First-principles data

crystal, symmetry, method, result, observed
fluorite CdF2, Fm-3m, PBE0, isotropic modulus of rigidity 31.5 GPa; E_iso 85.8 GPa; isotropic Poisson ratio ν 0.364; elastic stiffness c11 183 GPa; elastic stiffness c12 65.9 GPa; elastic stiffness c13 65.9 GPa, "shear modulus 33 GPa, Poisson's ratio 0.358 (fluorite, 295 K, Hill average of single-crystal constants, ultrasonic pulse), C11 182.7 GPa (fluorite, single crystal, 300 K, ultrasonic), C12 66.74 GPa"
CeRu2Si2, I4/mmm, LDA, isotropic modulus of rigidity 78.9 GPa; E_iso 205 GPa; isotropic Poisson ratio ν 0.299; elastic stiffness c11 268 GPa; elastic stiffness c12 170 GPa; elastic stiffness c13 104 GPa, "C11 214.5 GPa (tetragonal ThCr2Si2-type, 300 K, elastic constants reported in earlier work), C12 67 GPa (tetragonal ThCr2Si2-type, 300 K, elastic constants reported in earlier work), C13 80.6 GPa (tetragonal ThCr2Si2-type, 300 K, elastic constants reported in earlier work)"
epsilon-FeSi, P213, OFR2, isotropic modulus of rigidity 158 GPa; E_iso 390 GPa; isotropic Poisson ratio ν 0.230; elastic stiffness c11 430 GPa; elastic stiffness c12 145 GPa; elastic stiffness c13 145 GPa, "shear modulus 116.5 GPa (ultrasonic interferometry with synchrotron X-rays), Young's modulus 312 GPa (polycrystal, 273 K, flexural resonance), C11 346.3 GPa (single crystal, 6.5 K, ultrasonic pulse-echo), C12 112.9 GPa (single crystal, 292.8 K, ultrasonic pulse-echo)"
inverse spinel cobalt ferrite, "Imma, #74", r²SCAN, isotropic modulus of rigidity 70.1 GPa; E_iso 188 GPa; isotropic Poisson ratio ν 0.339, "CoFe2O4 (Fd-3m): Poisson's ratio 0.307 (polycrystal, 95% dense, ultrasonic longitudinal and transverse speeds)"
1T-titanium diselenide, "P-3m1, #164", vdW-DF3-opt2, isotropic modulus of rigidity 27.5 GPa; E_iso 67.5 GPa; isotropic Poisson ratio ν 0.225; elastic stiffness c11 115 GPa; elastic stiffness c12 26.1 GPa; elastic stiffness c13 17.8 GPa, "C11 120 GPa (trigonal, single crystal, inelastic neutron scattering), C12 42 GPa"
Cu6Sn5, C2/c, r2SCAN0, isotropic modulus of rigidity 55.6 GPa; E_iso 139 GPa; isotropic Poisson ratio ν 0.254; elastic stiffness c11 170 GPa; elastic stiffness c12 60.0 GPa; elastic stiffness c13 54.5 GPa, "shear modulus 32.68 GPa (293 K, from Young's modulus and Poisson's ratio measured in compression), Young's modulus 112.3 GPa (η, monoclinic), Poisson's ratio 0.31 (ultrasonic pulse-echo)"
dhcp lanthanum, "P63/mmc, #194", LAK, isotropic modulus of rigidity 13.6 GPa; E_iso 34.3 GPa; isotropic Poisson ratio ν 0.266; elastic stiffness c11 45.5 GPa; elastic stiffness c12 19.4 GPa; elastic stiffness c13 10.5 GPa, "shear modulus 14.9 GPa (dhcp), Young's modulus 39.2 GPa (α), Poisson's ratio 0.288 (A3 (hexagonal))"
spinel zinc gallate, -, optB86b-vdW, isotropic modulus of rigidity 79.3 GPa; E_iso 207 GPa; isotropic Poisson ratio ν 0.306; elastic stiffness c11 244 GPa; elastic stiffness c12 145 GPa; elastic stiffness c13 145 GPa, Young's modulus 227 GPa (polycrystal)
NbFeSb, F-43m, r²SCAN, isotropic modulus of rigidity 89.0 GPa; E_iso 229 GPa; isotropic Poisson ratio ν 0.287; elastic stiffness c11 342 GPa; elastic stiffness c12 97.5 GPa; elastic stiffness c13 97.5 GPa, -
tetragonal CsPb2Br5, -, r2SCAN0, isotropic modulus of rigidity 8.94 GPa; E_iso 22.1 GPa; isotropic Poisson ratio ν 0.238; elastic stiffness c11 31.2 GPa; elastic stiffness c12 18.0 GPa; elastic stiffness c13 7.1 GPa, -
δ′-LiAl3, -, optB88-vdW, isotropic modulus of rigidity 40.0 GPa; E_iso 98.4 GPa; isotropic Poisson ratio ν 0.228; elastic stiffness c11 129 GPa; elastic stiffness c12 26.1 GPa; elastic stiffness c13 26.1 GPa, -
alpha-Li2IrO3, C2/m, revPBE, isotropic modulus of rigidity 52.9 GPa; E_iso 137 GPa; isotropic Poisson ratio ν 0.294; elastic stiffness c11 214 GPa; elastic stiffness c12 79.0 GPa; elastic stiffness c13 66.6 GPa, -